Compound; Symmetry; Case; Theory; Remark; Result; observed
InGa3B2P6; P-4m2; -; DFT-PBEsol; -; hole mass (harmonic mean over directions) 0.241 m_e; -
ordered Mg₀.₂₅Cd₀.₅Zn₀.₂₅S; P3m1; +1.6% uniaxial strain along [11-20], other dimensions held; DFT-PBEsol; -; "hole mass (harmonic mean over directions) 0.496 m_e; energy relative to the unstrained cell 1.311 meV/atom; uniaxial stress, positive in tension 1.389 GPa"; -
La₂ScAlO₆; I4/m; +1.6% biaxial strain in the (001) plane, other dimensions held; DFT-PBE; doubtful; hole mass (harmonic mean over directions) 1.121 m_e; -
wolframite-type magnesium tungsten oxide; -; +1.6% biaxial strain in the (100) plane; AM05; doubtful; hole mass (harmonic mean over directions) 3.785 m_e; -
ordered Ga₀.₈₇₅Al₀.₁₂₅P; P4̄m2; -2.4% biaxial strain in the (001) plane; DFT-PBEsol; -; "hole mass (harmonic mean over directions) 0.230 m_e; energy relative to the unstrained cell 10.63 meV/atom; mean in-plane stress, positive in tension -3.623 GPa"; -
OsSnSe; Pmn2₁; -; mBJ; doubtful; hole mass (harmonic mean over directions) 1.055 m_e; -
LaPbAlTiO6; P42/mmc; -3% biaxial strain in the (001) plane, other dimensions held; DFT-PBEsol; -; "hole mass (harmonic mean over directions) 0.716 m_e; energy relative to the unstrained cell 33.57 meV/atom; mean in-plane stress, positive in tension -16.55 GPa"; -
Pb₂SnTiO₆; Pmm2; -1.6% biaxial strain in the (001) plane; DFT-PBE; doubtful; hole mass (harmonic mean over directions) 0.691 m_e; -
TiSSe; -; atomically thin sheet; vdW-DF-C09; -; hole mass (harmonic mean over directions) 0.396 m_e; -
KMgHBr2; Pmmm; -; DFT (LDA); -; "hole mass (harmonic mean over directions) 1.367 m_e; shear modulus (Hill average) 19.70 GPa; Young's modulus (Hill average) 49.60 GPa; Poisson's ratio (Hill average) 0.259; longitudinal speed of sound in a polycrystal 4.220 km/s"; -
ordered Na₀.₅Li₀.₅MgF₃; Amm2; -; DFT-PBEsol; doubtful; hole mass (harmonic mean over directions) 2.218 m_e; -
YTeI; -; sheet; DFT (r2SCAN); -; "hole mass (harmonic mean over directions) 0.646 m_e; mean in-plane Young's modulus of the sheet 30.71 N/m"; -
ordered YSc₀.₅Ga₀.₅N₂; P2/m; -; DFT-PBEsol; -; "hole mass (harmonic mean over directions) 0.327 m_e; shear modulus (Hill average) 99.65 GPa; Young's modulus (Hill average) 252.0 GPa; Poisson's ratio (Hill average) 0.265; longitudinal speed of sound in a polycrystal 7.300 km/s"; -
ordered PbZr₀.₅Ti₀.₅O₃; Amm2; -; DFT-PBE; -; hole mass (harmonic mean over directions) 0.582 m_e; -
zinc diselenite; C2/c; -; DFT-PBEsol; doubtful; hole mass (harmonic mean over directions) 1.820 m_e; -
antimony(III) sulfide; -; atomically thin sheet, on the lattice of Sb2Se3; PBE+D3(BJ); -; hole mass (harmonic mean over directions) 0.726 m_e; -
InAl₅As₆; Pmm2; -; optB88-vdW; -; hole mass (harmonic mean over directions) 0.384 m_e; -
In3ScO6; R3; -; DFT-PBE; doubtful; hole mass (harmonic mean over directions) 2.019 m_e; -
tungsten disulphide; P6₃/mmc; +3.6% biaxial strain in the (0001) plane; DFT (LDA); -; hole mass (harmonic mean over directions) 0.535 m_e; WS2 (single-layer 2H, P63/mmc): hole mass 0.45 m_e (monolayer, doped, 85 K, ARPES)
CsCu3S2; P-3m1; -3% uniaxial strain along [1-100]; PBE+D3+SOC; -; hole mass (harmonic mean over directions) 0.717 m_e; -
wurtzite magnesium telluride; P6₃mc; +0.5% biaxial strain in the (0001) plane; revPBE; -; "hole mass (harmonic mean over directions) 0.426 m_e; energy relative to the unstrained cell 0.261 meV/atom; mean in-plane stress, positive in tension 0.309 GPa"; -
sodium metagermanate; Cmc2₁; at 5 GPa; mBJ; doubtful; hole mass (harmonic mean over directions) 5.438 m_e; -
ordered CsTlI₁.₅Cl₁.₅; R3m; +1% biaxial strain in the (0001) plane; DFT (LDA); -; hole mass (harmonic mean over directions) 0.669 m_e; -
ordered MgTe₀.₂₅Se₀.₇₅; P4̄3m; -; TASK; doubtful; hole mass (harmonic mean over directions) 0.655 m_e; -
γ-gallium(II) selenide; R3m; +2% biaxial strain in the (0001) plane, other dimensions held; PBE+D3; -; "hole mass (harmonic mean over directions) 0.157 m_e; energy relative to the unstrained cell 6.653 meV/atom; mean in-plane stress, positive in tension 2.093 GPa"; GaSe (phase not stated): hole mass 0.5 m_e (density-of-states, approximate value, p-type, Hall constant)
orthorhombic germanium(II) sulfide; -; +3% biaxial strain in the (100) plane, other dimensions held; rSCAN; doubtful; hole mass (harmonic mean over directions) 0.552 m_e; unstrained GeS (orthorhombic layered, Pnma): hole mass 2.44 m_e (along c, 77 K, ARPES)
In₃GaAl₂N₆; Cm; +1.2% biaxial strain in the (001) plane; DFT (r2SCAN); -; hole mass (harmonic mean over directions) 0.454 m_e; -
silicon dioxide; Cc; -; DFT-PBEsol; doubtful; hole mass (harmonic mean over directions) 2.507 m_e; -
InB5N6; Amm2; -; DFT (LDA); doubtful; hole mass (harmonic mean over directions) 1.019 m_e; -
InAl2N3; Cm; +1.6% biaxial strain in the (100) plane; PBE+D3; doubtful; hole mass (harmonic mean over directions) 1.137 m_e; -
K₅NaTe₃; P6̄2m; -; DFT-PBE; doubtful; hole mass (harmonic mean over directions) 1.330 m_e; -
h-boron nitride; P6₃/mmc; at 1.5 GPa; rev-vdW-DF2; doubtful; hole mass (harmonic mean over directions) 0.914 m_e; -